First-principles data

At the EAM (force field) level, B11 TiCu shows a V/N of 14.8 Å^3/atom. Experiment gives it a volume of 14.22 Å³/atom (diffraction). At the optB88-vdW level, Mg3Sc3Cu2 (P-62m) shows a N(E) within ~0.2 eV of E_F of 0.995 states/eV per atom. According to PBEsol, Sc6AlN7 (Immm) (-1.6% biaxial strain in the (001) plane) has a V/N of 10.5 Å^3/atom. According to PBEsol, Ta2Ru3Al (Cmmm) has an electrical resistivity at 300 K of 68.1 uOhm cm. At the r²SCAN level, MgZrCo (Cmcm) (at 6 GPa) shows a minimum optical phonon frequency ω_min at the Γ point (imaginary modes negative) of 100.4 cm^-1. According to HSE06, HgZn3Se2Te2 (P3m1) has a calculated bandgap of 0.54 eV. According to r²SCAN, K2SnZn2Te4 (C2/m) has a minimum optical phonon frequency ω_min at the Γ point (imaginary modes negative) of 41.06 cm^-1. According to PBEsol, L12 Fe3Pt (Pm-3m) (remark: without LO-TO splitting) has a highest Γ-point phonon frequency of 291 cm^-1. According to PET-OMat-S (machine-learned potential), LuTi2InC (P4/mmm) has a VRH shear modulus G of 84.95 GPa, a modulus of elasticity (Hill average) of 206.0 GPa, a c11 of 261.0 GPa, a c12 of 73.94 GPa, a c13 of 41.50 GPa and a c33 of 243.4 GPa. According to r²SCAN, Cs2RbGaF6 (R-3) (remark: doubtful) has an E_form of -3.07 eV per atom. At the HSE06 level, Au2ZnSiSe2Te2 (C2) shows a calculated bandgap of 1.92 eV. At the DD-r2SCANH level, Pt2Te2ClF3 (P1) shows a calculated bandgap of 2.38 eV. According to PBEsol, Ti2MoC2Si (P-6m2) has a c33 of 359.9 GPa, a c44 of 175.4 GPa, a Poisson's ratio ν_H in the Hill approximation of 0.239, an aggregate compressional wave velocity V_P of 8.391 km s⁻¹, a transverse elastic wave velocity in the polycrystal of 4.912 km s⁻¹ and a Debye temperature from elastic constants of 715.3 K. According to r²SCAN, La4Zn4As3P (Imm2) has a N(E) within ~0.4 eV of E_F of 0.359 states/eV per atom, a maximum zone-centre vibrational frequency of the computational cell of 300.8 cm^-1 and a formation energy referenced to the P63/mmc phases of LaZnAs and LaZnP of 3.382 meV per atom. At the PBEsol level, NbTiWSi6 (P2) shows an E_form of -0.59 eV per atom. According to PBEsol, LaGeAl3 (I4mm) has an E_form of -0.41 eV per atom. At the r2SCAN+SOC level, Ca4AuCu (I422) (+2% equibiaxial strain in (001)) shows a N(E) within ~0.2 eV of E_F of 0.690 states/eV per atom, an elastic strain energy of 4.930 meV per atom and an average in-plane stress (σ_xx + σ_yy)/2 (tensile > 0) of 1.294 GPa. At the r2SCAN+D3(BJ) level, CdI2-type nickel dioxide shows a cell parameter a of 2.773 Å, a D_calc of 5.146 g/cm^3 and an average nearest-neighbor distance of 1.856 Å. According to PET-OMat-S (machine-learned potential), K2PtSeS (C2/c) has a transverse elastic wave velocity in the polycrystal of 1.704 km s⁻¹ and a Debye temperature from elastic constants of 189.6 K. According to vdW-DF-cx, KBaAgVSe4 (I-4) has a magnetic moment of 0.12 Bohr magnetons per atom. According to r²SCAN, CaSnO3 (calcium stannate) (Cmcm) has an E_form of -2.50 eV per atom. According to TM, CdCN2 (cadmium cyanamide) (R-3m) (+0.8% equibiaxial strain in (11-20)) has a V/N of 13.3 Å^3/atom. Experimentally, unstrained CdCN2 (R-3m) has a volume of 13.10 Å³/atom (diffraction). At the r²SCAN level, Ba3SrZn2S6 (Cm) shows an E_form of -1.77 eV per atom. At the MACE-MPA-0 (machine-learned potential) level, Hf2ZrGa3 (Cmmm) (+2.25% equibiaxial strain in (001)) shows an elastic strain energy of 8.203 meV per atom and an average in-plane stress (σ_xx + σ_yy)/2 (tensile > 0) of 3.034 GPa.